Computed values

PET-OMAD-S+D3(BJ) (machine-learned potential) gives lithium iodate (#173) (+0.8% (0001) biaxial strain) a minimum optical phonon frequency ω<sub>min</sub> at the Γ point (imaginary modes negative) of 137.8 cm-1, an average κ<sub>L</sub> at 300 K of 3.261 W/m-K, a κ<sub>L</sub> perpendicular to c at 300 K of 2.908 W/m-K, a c-axis κ<sub>lat</sub> at 300 K of 3.967 W/m-K and an isotopically pure lattice thermal conductivity κ<sub>pure</sub> at 300 K, averaged over x, y and z of 3.266 W/m-K. Experimentally, unstrained LiIO3 (P63) has a thermal conductivity of 1.27 W/(m K) (in the basal plane, 300 K) and a thermal conductivity of 0.65 W/(m K) (along c, 298 K).